Calculated properties

L12 MnPt3 (Pm-3m), (311) surface, 7.0 Å film / DFT-HSE06 / magnetic moment per atom: 1.28 Bohr magnetons per atom
CaTi2O4-type magnesium aluminum oxide / DFT-HSE06 / lattice parameter a: 2.772 Å / lattice constant b: 9.158 Å / c-axis length: 9.359 Å [measured: a = 2.79, b = 9.213, c = 9.397 Å (single crystal, single-crystal X-ray diffraction, on the paper's own axes)]